First-principles data

Measurements on unstrained KTaO3 (Pm-3m) find a volume of 12.69 Å³/atom (298 K, diffraction). At the MACE-MPA-0 (machine-learned potential) level, cubic perovskite potassium tantalate (biaxial ε$_{∥}$ = +1.6%, (111) plane) shows a volume of 13.4 Å³ per atom. According to rev-vdW-DF2, TiWSeTe$_{3}$ (space group P3m1, no. 156) (at 2 GPa) has a volume of 23.8 Å³ per atom. According to PET-OMAD-S (machine-learned potential), WNbSe$_{4}$ (space group Cmmm, no. 65) has a volume of 21.7 Å³ per atom. At the rev-vdW-DF2 level, MoWSeTe$_{3}$ (space group P3m1, no. 156) shows a volume of 24.1 Å³ per atom. According to MACE-MPA-0 (machine-learned potential), Hf$_{2}$N$_{2}$O (space group Cmc2$_{1}$, no. 36) (remark: doubtful: it relaxed to a cell whose proportions differ from the given one's by over 8%) has a volume of 17.5 Å³ per atom. According to EAM (force field), PdFe$_{7}$ (space group Cmmm, no. 65) (uniaxial [100] strain of +1%) has a volume of 12.1 Å³ per atom. At the PBE level, Hf$_{2}$GeSiO$_{8}$ (space group I$\bar{4}$, no. 82) shows a volume of 10.3 Å³ per atom. At the PBEsol level, Nb$_{2}$TaV$_{3}$C$_{6}$ (space group P$\bar{6}$, no. 174) shows a volume of 11.0 Å³ per atom. According to PBE, RuPt2Te6 (space group C2/m) has a volume of 25.4 Å³ per atom. According to LDA, Zn$_{7}$S$_{4}$Se$_{3}$ (space group R3m, no. 160) (R3m chemical order, 14% hetero-pairs) has a volume of 20.0 Å³ per atom. At the GFN1-xTB (tight binding) level, In5P3As2 (space group I-4m2) shows a volume of 27.1 Å³ per atom. At the PBEsol level, Sn$_{2}$NiCoPd$_{2}$Si$_{2}$ (space group Pm, no. 6) shows a volume of 15.6 Å³ per atom. At the PBEsol level, ordered Si$_{0.5}$Ge$_{0.25}$Sn$_{0.25}$ (space group R3m, no. 160) (uniaxial [1$\bar{1}$00] strain of +0.8%) shows a volume of 24.3 Å³ per atom. At the PBEsol level, BaTaO3 (space group Pm-3m) (+2% biaxial strain in the (111) plane) shows a volume of 13.8 Å³ per atom. At the PBEsol level, D022 vanadium trialuminide (biaxial ε$_{∥}$ = +3.6%, (001) plane) shows a volume of 15.3 Å³ per atom. According to PET-OMat-S (machine-learned potential), scandium niobate (space group P$\bar{4}$m2, no. 115) has a volume of 11.0 Å³ per atom.